Computed values

Formula  Symmetry  System  experimental value  Theory  Calculated smallest direct gap [eV]
Pb$_3$S$_2$Te  P-3m1, No. 164  -  -  PBE  0.624
ordered Ge$_{1.5}$Si$_{1.5}$N$_4$  P-6, No. 174  biaxially strained by -1% in the (0001) plane  -  PW91  3.455
Mg2ZnO3  I4/mmm  -  -  PBE0@PBE  5.779
ordered Mg$_{0.5}$Zn$_{0.5}$SiO$_3$  R3, No. 146  -  -  optB88-vdW+U  5.149
hafnium lead oxide (HfPbO$_4$)  Cmmm, No. 65  -  -  HSE06@PBE  2.248
ordered ZnS$_{0.5}$Se$_{0.5}$  P3m1, No. 156  -  -  HSE03  2.528
SiO2  P6222  -  SiO2 (P42/mnm): optical gap 8.75 eV (single crystal, 290 K, optical absorption threshold)  RPBE  5.978
Al$_3$PAs$_2$  P3m1, No. 156  -  -  PBE  2.010